## CsKTe3 in Cmc2_1, #36
the Wannier-Mott model (on r2SCAN's masses and permittivity) results
remark: by the Wannier-Mott model
computed excitonic binding energy entering the optical bandgap: 0.14 eV

## HgPdTeO6 in P-31c
r2SCAN+rVV10 results
modulus of rigidity (G): 38 GPa
Young's modulus (Y): 103 GPa

## Ag4Hg3Sn2Se9 in P1
r2SCAN+rVV10 results
formation energy from the elements: -0.25 eV per atom

## MnIr5 in C2/m, #12
r²SCAN results
density: 20.03 g cm⁻³
energy relative to competing phases: 31 meV per atom
cohesive energy: 6.62 eV per atom
N(EF): 0.86 per eV per atom

## Ba2B2O5 in P2_1/c, #14
r²SCAN results
K0: 66 GPa

## MgAl2SiN4 in Pc
r²SCAN results
formation energy from the elements: -1.47 eV per atom

## Pb3Zn3V2TeO14 in P321
HSE06 results
computed direct gap Eg^dir: 4.78 eV

## Zr2CuGe4 in Cmcm, #63, (041) face
r²SCAN results
surface energy per unit area: 1.45 J m⁻²

## CuAlTeS in Cc
r²SCAN results
mean atomic volume: 22.5 Å³/atom

## MgSeO3 in Pnma, #62
diffusion Monte Carlo on cohesion (with LDA's fixed nodes, against r2SCAN) results
diffusion Monte Carlo correction to the cohesive energy: -0.10 eV per atom

## La2Co3RuGe4 in P-4m2, #115
r²SCAN results
modulus of rigidity (G): 68 GPa
Young's modulus (Y): 171 GPa

## Dy3CrS6 in Pnnm, #58
PBEsol+DMFT at 600 K with a fixed double counting, paramagnetic results
remark: 4f levels left out; 4f moments left out
DMFT bandgap Eg in the PM phase: 1.0 eV
largest instantaneous local magnetic moment along one axis from DMFT: 3.38 μB
largest persistent on-site moment along one axis in the paramagnetic DMFT solution: 3.17 μB

## GdNi2B2 in C2/c, #15
r²SCAN results
density: 8.06 g cm⁻³
energy relative to competing phases: -30 meV per atom
cohesive energy: 5.69 eV per atom
N(EF): 0.43 per eV per atom

## InAsSe in Pnma, #62, (001) face
r2SCAN+rVV10 results
ionization energy: 5.43 eV

## KSbO2 in C2/c, #15
the RPA on the volume (on r2SCAN's orbitals) results
V_RPA: 18.38 Å³/atom

## RbSrCl3 in Pm-3m
r2SCAN+rVV10 results
density: 2.63 g cm⁻³
energy relative to competing phases: 96 meV per atom
cohesive energy: 3.94 eV per atom

## FePd6Bi in P4/mmm, (112) surface
r²SCAN results
work function: 4.73 eV

## Bi2InSe4I in Cmcm, #63
r2SCAN+rVV10 results
mean atomic volume: 29.6 Å³/atom

## Sc4V2O9 in P-3c1, #165
r2SCANh results
computed band gap: 1.90 eV

## spinel MgCr2O4
r²SCAN results
B0: 188 GPa
modulus of rigidity (G): 75 GPa
Young's modulus (Y): 198 GPa
expt.: bulk modulus = 189.6 GPa (with its pressure derivative fixed at 4, by X-ray diffraction, on a single crystal)

## HfZr4C4 in I4/m, #87, (001) face
r²SCAN results
surface energy per unit area: 1.73 J m⁻²

## Sr2CdAs2 in Cmc2_1, #36
r2SCAN+rVV10 results
net magnetization: 0.00 Bohr magnetons per atom

## Sr2Cu2CoO2Se2 in I4/mmm, #139
HSE06 results
computed direct gap Eg^dir: 2.23 eV

## Ti3Bi in Cmcm, #63, non-spin-polarized
r²SCAN results
mean atomic volume: 18.5 Å³/atom

## SiSeS in P2_1/c, #14
r²SCAN results
modulus of rigidity (G): 7 GPa
Young's modulus (Y): 16 GPa

## K3Cu3P2 in R-3m
DD-r2SCANH with spin-orbit coupling results
excess of the smallest direct bandgap over the fundamental bandgap at the DD-r2SCANH level: 0.044 eV

## Li6CrH8 in Fm-3m, #225
r²SCAN results
formation energy from the elements: -0.36 eV per atom

## Al2GeTe in I-42d, #122
r2SCAN+rVV10 results
energy of the α-NaFeO2-type polymorph relative to this structure: 215 meV per atom

## NaPd5Si2 in Immm, #71, (110) face
r²SCAN results
surface energy per unit area: 1.23 J m⁻²

## CaY6S8 in Fm-3m, #225
r²SCAN results
mean atomic volume: 22.5 Å³/atom

## Y3PbC in Pm-3m, #221
r²SCAN results
mean atomic volume: 23.6 Å³/atom

## Mg(NH3)2Cl2 in Imma
r2SCAN+rVV10 results
net magnetization: 0.00 Bohr magnetons per atom